| formula | space group | case | functional | remark | result | lab value |
|---|---|---|---|---|---|---|
| zinc-blende CdS | F-43m | +2% uniaxial strain along [111], other dimensions held | Stillinger-Weber (force field) | without LO-TO splitting | maximum zone-center phonon frequency (no LO-TO splitting) 377 cm⁻¹ | CdS (F-43m): highest zone-centre phonon = 246 cm⁻¹ (film, 4.1 nm, 100 K, in situ resonant Raman) |
| ordered PbS0.5Se0.5 | R-3m | under an applied pressure of 1.5 GPa | PBE | - | volume per atom 27.7 A^3/atom | - |
| Sr6SiGeO2 | Pmma | - | PBE | doubtful: the gap is so narrow that the bands may be inverted | conduction-band effective mass 0.10 m0 | - |
| Al2AsN | Cm | +0.5% biaxial strain parallel to (010) | r2SCAN | - | volume per atom 15.7 A^3/atom | - |
| dyscrasite (Ag3Sb) | Pmm2 | - | PBE | - | theoretical band gap 0.00 eV | Ag3Sb (phase not stated): band gap = 0 eV (metallic, no gap) |
| Pb2ZrTiO6 | P4mm | +1% biaxial strain in the (001) plane, other dimensions held | PET-OMAD-S (machine-learned potential) | - | energy relative to the unstrained structure 2.518 meV atom⁻¹; average in-plane stress (tensile positive) 2.935 GPa | - |
| PbNi6Sb | P4/mmm | - | PBE | - | density of electronic states g(E) within roughly 0.2 eV on either side of the Fermi level 0.575 states/eV per atom | - |
| ordered MoS1.5Se0.5 | - | nanosheet, uniaxial strain ε_xx = -0.75%, x ∥ shortest lattice vector | PBEsol | - | m_h* (harmonic average over directions) 0.614 m0; energy relative to the unstrained structure 0.760 meV atom⁻¹; uniaxial stress (tension positive) -0.995 N/m | - |
| TlLi3Te3 | Pm-3m | - | PBE | - | K_0 27 GPa | - |
| ordered InTe0.5Se0.5 | P4/mmm | - | r2SCAN | - | formation energy from the elements -0.16 eV per atom | - |
| Sb2Se2Te | R3m | +2% biaxial strain in the (0001) plane, other dimensions held | PET-OMat-S+D3(BJ) (machine-learned potential) | without LO-TO splitting | maximum zone-center phonon frequency (no LO-TO splitting) 180 cm⁻¹ | - |
| ordered In0.75Ga0.25N | P3m1 | +1% biaxial strain parallel to (0001) | CHGNet 0.3.0 (machine-learned potential) | - | volume per atom 15.1 A^3/atom | - |
| ZnNiZr6 | Pm-3 | - | PBEsol | - | volume per atom 19.3 A^3/atom | - |
| tetragonal TiBaO3 | P4mm | - | HSE06 | - | theoretical direct band gap 3.614 eV | smallest direct gap = 3.05 eV (tetragonal, single crystal, 298 K, from k^2 extrapolation, optical absorption edge) |
| SnPbSTe | C2/m | [010] axis strained uniaxially by -1% | PBE | - | maximum first-shell bond length around tin 3.219 Å; ⟨ε_⊥⟩ 0.302 % | - |
| colquiriite-type GaCaLiF6 | - | - | PET-MAD-S 1.6 (machine-learned potential) | - | volume per atom 12.1 A^3/atom | - |
| BaSrAs4O12 | P2/m | - | PBE+D3 | - | volume per atom 13.7 A^3/atom | - |
| Zn2CaN2 | P2/m | - | PET-OMat-S (machine-learned potential) | - | volume per atom 13.9 A^3/atom | - |
| Ir5La | P6/mmm | - | PBEsol | without LO-TO splitting | maximum zone-center phonon frequency (no LO-TO splitting) 196 cm⁻¹ | - |
| RuSe2 | Pnnm | [010] axis strained uniaxially by -2.4% | PBEsol | - | theoretical band gap 0.62 eV | unstrained RuSe2 (Pa-3): band gap = 0.76 eV (single crystal, optical absorption) |
| Ba2CoMoO6 | Fm-3m | - | PBE | doubtful | largest single-site spin moment (m_max) 2.605 Bohr magnetons | ordered moment = 2 μB (for Co, 4 K, neutron diffraction) |
| HgCdSTe | P2 | -1.5% biaxial strain parallel to (100) | PBE | - | a 7.901 Å; b lattice parameter 4.278 Å; lattice parameter c 9.876 Å; ρ 7.057 g cm⁻³; average nearest-neighbor distance 2.633 Å; minimum first-shell coordination distance d_min of Cd 2.528 Å | - |
| Zn15Os8Eu6 | Fm-3m | - | PBE+U | - | volume per atom 18.7 A^3/atom | - |
| NiMnCo | P3m1 | - | SevenNet-0 (machine-learned potential) | - | shear modulus (VRH average) 78.24 GPa; modulus of elasticity (Hill average) 209.4 GPa; single-crystal elastic constant C11 378.8 GPa; single-crystal elastic constant C12 179.5 GPa; single-crystal elastic constant C13 127.7 GPa; single-crystal elastic constant C33 326.4 GPa | - |
| antiperovskite RhFe3N | - | under biaxial strain of +1% in the (001) plane, other dimensions fixed | PBE | - | net magnetization 1.84 μB/atom | unstrained RhFe3N (Pm-3m): saturation moment per atom = 1.66 μB (powder, saturation magnetisation) |
| In2Ga3Al3N8 | Pm | -1% biaxial strain in the (100) plane | PBE0@PBE | - | theoretical direct band gap 3.341 eV | - |
| ZrCaK2O4 | F-43m | - | PBE | - | conduction-band effective mass 0.53 m0 | - |
| ordered PbSe0.75Te0.25 | Imm2 | - | HSEsol | - | theoretical direct band gap 1.293 eV | - |
| HfF2I2 | Cmmm | +0.8% uniaxial strain along [100] | PBE+D3(BJ) | - | volume per atom 31.1 A^3/atom | - |
| HfSi3O8 | P3 | - | PBE | doubtful | a 5.331 Å; mean distance between the hafnium site and the 4 closest atoms 1.938 Å | - |
| Sn2Ni2CuAg3 | P-4m2 | -1.6% biaxial strain parallel to (001) | SevenNet-0 (machine-learned potential) | - | volume per atom 16.1 A^3/atom | - |
| Cd5SeTe4 | R3m | - | MACE-MPA-0 (machine-learned potential) | without LO-TO splitting | maximum zone-center phonon frequency (no LO-TO splitting) 173 cm⁻¹ | - |